{"compound": "Hg₄CBr₄", "space_group": "I4/mmm, No. 139", "method": "r²SCAN", "calculated bandgap [eV]": 0.00}
{"compound": "HfZrN₂", "space_group": "P4/mmm, No. 123", "method": "PBE", "mass per unit volume [g/cc]": 10.39, "mean NN distance [Å]": 2.282, "a-axis length [Å]": 3.227, "unit-cell edge length c [Å]": 4.569, "⟨dNN⟩ (Zr site, 6-fold coordination) [Å]": 2.283}
{"compound": "LiNbO3", "space_group": "C2/m", "method": "mBJ", "calculated smallest direct gap [eV]": 4.556, "measured": "LiNbO3 (R3c): smallest direct gap = 4.12 eV (optical absorption)"}
{"compound": "SrPbF₄", "space_group": "R3̄m, No. 166", "method": "SevenNet-l3i5 (machine-learned potential)", "heat of formation [eV per atom]": -3.21}